First-principles data

[B3LYP] B2 TmCd: K0 = 60 GPa
[r2SCAN0, Reuss's bound, as under hydrostatic pressure] smithsonite (zinc(II) carbonate): K0 = 137 GPa; vs experiment: bulk modulus = 124 GPa (compression equation of state)
[PBE+D3] hcp elemental erbium: K0 = 46 GPa; vs experiment: bulk modulus = 44.913 GPa (298 K, isothermal)
[vdW-DF2] YbP (space group Fm-3m): K0 = 60 GPa; vs experiment: bulk modulus = 104 GPa (295 K, synchrotron powder X-ray diffraction under pressure)